Computed values

With PET-OMAD-S (machine-learned potential), we obtain for rhombohedral Cd2Hg2SeTe3 (R3m) an atomic volume of 32.9 A^3/atom. With r2SCAN meta-GGA, we obtain for rhombohedral Na2MgHgF6 (R3) (-1% [1-100] uniaxial strain) an atomic volume of 13.2 A^3/atom. With PET-MAD-S 1.6 (machine-learned potential), we obtain for rhombohedral GaInAs2 (R-3m) an atomic volume of 20.9 A^3/atom. With GAM, we obtain for MoPt2-type VNi2 an atomic volume of 11.5 A^3/atom. Experimentally, VNi2 (Immm) has a volume of 11.57 Å³/atom (diffraction). With r2SCAN+SOC, we obtain for hexagonal CdTa3B8 (P6/mmm) an atomic volume of 10.5 A^3/atom. Calculations on cubic SrPdF6 (Fm-3m) (+3% equibiaxial strain in (001)) with GGA-PBEsol yield an atomic volume of 20.7 A^3/atom. With revTPSS, we obtain for HfTi2MoN4 (P3m1) an atomic volume of 10.1 A^3/atom. With r2SCAN meta-GGA, we obtain for NaSnCl3 (R3c) an atomic volume of 30.1 A^3/atom. With GGA-PBEsol, we obtain for orthorhombic Ca2GaGe (Amm2) an atomic volume of 24.7 A^3/atom. With r2SCAN+rVV10, we obtain for trigonal GaB2N2P (P3m1) an atomic volume of 10.7 A^3/atom. With r2SCAN meta-GGA, we obtain for rhombohedral In4P3As (R3m) an atomic volume of 26.4 A^3/atom. Calculations on monoclinic Cu2HgSnTeSe3 (Cm) with r2SCAN meta-GGA yield an atomic volume of 26.0 A^3/atom. With SCAN+rVV10, we obtain for TiMoSi4 (P4/mmm) an atomic volume of 13.6 A^3/atom. Calculations on cubic Pt3Cd (Pm-3m) (+1.6% equibiaxial strain in (001)) with DFT-LDA yield an atomic volume of 15.7 A^3/atom. Calculations on orthorhombic Ba2CuS3 (Immm) with SevenNet-l3i5 (machine-learned potential) yield an atomic volume of 27.5 A^3/atom. Calculations on trigonal InAl3P3As (P3m1) with DFT-LDA yield an atomic volume of 21.7 A^3/atom.